Simulation summary

* rhombohedral GaP [R-3m, No. 166], +2% biaxial strain in the (11-20) plane, other dimensions held: r²SCAN+D4 energy difference ΔE with respect to the unstrained lattice 10.30 meV/atom, mean in-plane normal stress in the tension-positive convention 3.927 GPa
* W2MoSi6 [C2/m], +1% biaxial strain in the (010) plane: LDA+SOC density of states within about 0.2 eV of the Fermi energy 0.096 states/eV per atom
* trigonal ReSSe [P-3m1, No. 164]: r²SCAN+rVV10 density of states within about 0.2 eV of the Fermi energy 0.730 states/eV per atom
* SnPtS4 [P-3m1]: r²SCAN+rVV10 (remark: without LO-TO splitting) top zone-centre optical mode 363 cm^-1
* Zn5S4Se [I-4m2]: PET-OMAD-S (machine-learned potential) E_f -0.79 eV per atom
* tetragonal Ba2ScNbO6 [P4/mmm, No. 123], -1% biaxial strain in the (001) plane: PBEsol atomic volume 13.6 Å3/atom
* SrCaCd4Sb4 [P-3m1], +1% biaxial strain in the (0001) plane, other dimensions held: WC (remark: doubtful: it includes the strain energy of another functional's geometry) energy difference ΔE with respect to the unstrained lattice 2.083 meV/atom
* trigonal W3MoS7Se [P3m1, No. 156]: HSE06@PBE computed direct band gap 2.002 eV
* orthorhombic HfGeO4 [Pmn2_1, No. 31]: CHGNet 0.3.0 (machine-learned potential) shear modulus (VRH average) 81.15 GPa, aggregate Young's modulus Y (VRH) 215.4 GPa, Poisson's ratio (Voigt–Reuss–Hill average) 0.327, speed of sound (longitudinal, polycrystalline) 6.370 km/s, speed of sound (shear waves, polycrystal) 3.229 km/s, Debye temperature from elastic constants 481.5 K
* monoclinic NiAs2 [C2/c, No. 15]: PBE atomic volume 18.0 Å3/atom; vs measured: NiAs2 (Pnnm): volume 16.29 Å³/atom (diffraction)
* rhombohedral ordered NaCl0.5I0.5 [R-3m, No. 166]: RPBE atomic volume 31.0 Å3/atom
* zinc-blende MnN, +2% biaxial strain in the (110) plane, other dimensions held: PBEsol (remark: without LO-TO splitting) top zone-centre optical mode 489 cm^-1
* monoclinic ordered PtGe0.125Si0.875 [Pm, No. 6], on the lattice of Ni8GeSi7: r²SCAN average nearest-neighbour interatomic distance 2.314 Å, average distance from the Pt site to its 10 nearest neighbors 2.487 Å
* ferrite (Fe): PBE bulk modulus B0 187 GPa; vs measured: bulk modulus 165 GPa
* Hf2TiMoSi4 [Pm], -2% biaxial strain in the (001) plane: SevenNet-l3i5 (machine-learned potential) energy difference ΔE with respect to the unstrained lattice 8.465 meV/atom, mean in-plane normal stress in the tension-positive convention -4.371 GPa
* tetragonal SrAgSi3 [I4mm, No. 107]: PBE atomic volume 20.0 Å3/atom
* rhombohedral LiBiO3 [R-3c, No. 167], on the lattice of LiNbO3: r²SCAN computed direct band gap 1.893 eV; vs measured: unstrained LiBiO3 (Pccn): optical gap 1.7 eV (diffuse reflectance)
* trigonal TlAlPAs [P3m1, No. 156]: PBE+D3 atomic volume 25.4 Å3/atom
* tetragonal Al3AsSb2 [P-4m2, No. 115]: PET-OMat-S (machine-learned potential) (remark: without LO-TO splitting) top zone-centre optical mode 345 cm^-1
* rhombohedral InGaPSb [R3m, No. 160], +2.25% uniaxial strain along [0001], other dimensions held: PBEsol average nearest-neighbour interatomic distance 2.575 Å, shortest bond length from In to its first coordination sphere 2.563 Å, first-shell In bond distance (max.) 2.746 Å
* TaW7 [Cmmm]: EAM (force field) lowest optical phonon frequency at Γ (imaginary shown as negative) 45.40 cm^-1
* monoclinic Ga7P4Sb3 [Cm, No. 8], -0.75% biaxial strain in the (001) plane: PBE atomic volume 24.1 Å3/atom
* hexagonal TaCrAlC [P6_3mc, No. 186]: LDA density of states within about 0.2 eV of the Fermi energy 0.585 states/eV per atom
* antiperovskite Mn3InC [Pm-3m, No. 221]: WC magnetic moment per atom 0.87 Bohr magnetons per atom